DFT results

We ran HSE06 on antimony at the tin position (Sb_Sn) in MgCd3Sn2O8 [Imm2] (1 of 4 replaced) and found that its calculated maximum gap around the Fermi energy is 1.845 eV and its calculated energy gap between occupied and unoccupied states is 0.000 eV.

We ran PBEsol on niobium at the calcium position (Nb_Ca) in fluorite calcium fluoride (7.69% Nb doping) (remark: doubtful: a missing or small moment may come from starting with too little spin, or none) and found that its M_tot per cell is 1 μ_B and its largest local magnetic moment (spin contribution) is 0.651 μ_B.

We ran AM05 on a neutral Rb vacancy (next to 6 O and 3 Pt) in Rb2PdPtO4 [Pm] (32-atom cell, from the pure elements) (remark: doubtful: it includes the strain energy of another functional's geometry) and found that its energy of formation is 3.25 eV.

We ran r2SCAN on a neutral arsenic-site vacancy (V_As) (site 2 of 4) in Al6PAs4Sb [Pm] (calculated in a cell of 24 atoms) and found that its mean outward NN displacement Δr around the defect is -0.164 Å and its maximum displacement of a host atom from its unrelaxed position is 0.633 Å.

When Mo2Ru3Ni [Cm] is calculated with r2SCAN, the lattice parameter a is 4.714 Å, the b-axis length is 2.720 Å, the c lattice constant is 12.89 Å, the mass density is 11.13 g cm⁻³, the average nearest-neighbor distance ⟨dNN⟩ is 2.631 Å and the average nearest-neighbor distance around Ni (CN = 12) is 2.655 Å.

When a 2D slab of germanium(II) oxide (GeO) [Imm2] (N = 4 layers) is calculated with LDA, the electron effective mass m* is 0.73 m_e.

When a neutral F vacancy (site 3 of 3) in CuZnF5 [C2/c] (28-atom cell) is calculated with HSE12 (remark: not the ground state), the calculated energy gap between occupied and unoccupied states is 1.397 eV, the M_tot per cell is 7 μ_B and the largest local magnetic moment (spin contribution) is 1.356 μ_B.

We ran EAM (force field) on Ta4Co5 [I4/mmm] and found that its bulk modulus B is 207 GPa.

We ran r2SCAN on the (010) surface of TiTa2Mo [Immm] (9.2 Å film) and found that its electronic density of states near the Fermi level (within about 0.2 eV) is 0.998 states/eV per atom.

When Mn3Fe6Co2Ni4 [P-1] is calculated with N12 (remark: doubtful), the net magnetic moment μ is 0.69 μB per atom.

In the lab, GdAu2Si2 (I4/mmm) shows a volume of 18.30 Å³/atom (diffraction). When GdAu2Si2 [I4/mmm] is calculated with r2SCAN, the volume per atom is 18.6 Å³ per atom.

When a 2D slab of LuH2Br is calculated with HSE06, the electron affinity is 2.81 eV.

We ran SOGGA11 on ZrTiSn2S8 [P2/m] and found that its electronic density of states near the Fermi level (within about 0.4 eV) is 0.145 states/eV per atom.

When a neutral hydrogen interstitial (H_i) in Hf6N5 [C2/m] (calculated in a cell of 33 atoms) is calculated with HSE06, the electronic density of states near the Fermi level (within about 0.4 eV) is 0.284 states/eV per atom.

We ran PBEsol on a neutral gallium-site vacancy (V_Ga) (next to 3 As and 1 Sb) in In4Ga3As6Sb [R3m] (calculated in a cell of 42 atoms) and found that its calculated energy gap between occupied and unoccupied states is 0.000 eV.

We ran BEEF-vdW on germanium at the arsenic position (Ge_As) in ScAsTe [P4/nmm] (1 of 8 replaced) (remark: doubtful: it includes the strain energy of another functional's geometry) and found that its substitution energy E_sub is 0.37 eV.

When cadmium at the indium position (Cd_In) (site 1 of 2) in ScInO3 [R3] (1 of 8 replaced) is calculated with r2SCAN, the calculated maximum gap around the Fermi energy is 3.156 eV and the calculated energy gap between occupied and unoccupied states is 0.000 eV.

We ran LDA on the NiIn6Bi2 (10-10) surface [P-62m] (d_slab = 13.8 Å) and found that its electronic density of states near the Fermi level (within about 0.2 eV) is 0.455 states/eV per atom.

When gold at the silver position (Au_Ag) in AgTlO2 [R-3m] (6.25% Au doping) is calculated with HSE06 (remark: doubtful), the electronic density of states near the Fermi level (within about 0.4 eV) is 0.080 states/eV per atom.

When a neutral Al-on-Fe antisite in FeCo3Al2 [P4/mmm] (24-atom cell) is calculated with HSE06, the electronic density of states near the Fermi level (within about 0.4 eV) is 0.197 states/eV per atom, the spin polarisation near the Fermi level is 20.58 %, the M_tot per cell is 17.73 μ_B and the largest local magnetic moment (spin contribution) is 3.260 μ_B.

When gold at the iridium position (Au_Ir) in ScIr2In [P4/mmm] (1 of 16 replaced) is calculated with HSE06, the electronic density of states near the Fermi level (within about 0.4 eV) is 0.229 states/eV per atom.

When SnPb7S2Se4Te2 [I4/mmm] is calculated with LDA (remark: doubtful: it includes the strain energy of another functional's geometry), the mixing energy relative to Sn4SSe2Te and Pb4SSe2Te in the P4/mmm structure is 7.334 meV atom⁻¹.

When Cl substituting for Se (next to 3 Cr and 1 Cu) in SnCuCr4Se8 [I-4m2] (1 in 16) is calculated with HSE06, the M_tot per cell is 24.81 μ_B and the largest local magnetic moment (spin contribution) is 3.239 μ_B.

We ran r2SCAN on a neutral zinc-on-mercury antisite defect (Zn_Hg) in HgZn2SSe2 [Cm] (36-atom supercell, referenced to the pure elements) and found that its energy of formation is -1.22 eV.

When a (100)-oriented surface of caesium calcium bromide (CsCaBr3) [Cmcm] (d_slab = 4.3 Å) is calculated with HSE12s, the ionization potential (IP) is 7.79 eV.

We ran r2SCAN on a sheet of Nb2AgF12 [P-1] (2 layers) and found that its electronic density of states near the Fermi level (within about 0.2 eV) is 0.376 states/eV per atom.

When the Ca3Zn2As4 (010) surface [C2/m] (d_slab = 4.1 Å) is calculated with PBEsol, the ionization potential (IP) is 3.77 eV.

We ran vdW-DF3-opt2 on Ag3Cu [R-3m] and found that its electronic density of states near the Fermi level (within about 0.2 eV) is 0.273 states/eV per atom and its mean Fermi speed is 12.77 10⁵ m/s.

When niobium at the hafnium position (Nb_Hf) in Hf2TiS2Se4 [P-3m1] (1 of 8 replaced) is calculated with r2SCAN (remark: doubtful: it includes the strain energy of another functional's geometry), the substitution energy E_sub is 1.92 eV.

We ran r2SCAN+D3(BJ)-ATM on the zircon scandium vanadate (110) surface (d_slab = 12.0 Å) and found that its electron affinity is 5.14 eV.

When a (100)-oriented surface of sodium tetrathiotantalate (Na3TaS4) [I-42m] (d_slab = 6.2 Å) is calculated with PBEsol, the calculated minimum direct band gap is 2.573 eV.

We ran r2SCAN+rVV10 on V11Fe [Immm] and found that its electronic density of states near the Fermi level (within about 0.4 eV) is 1.301 states/eV per atom.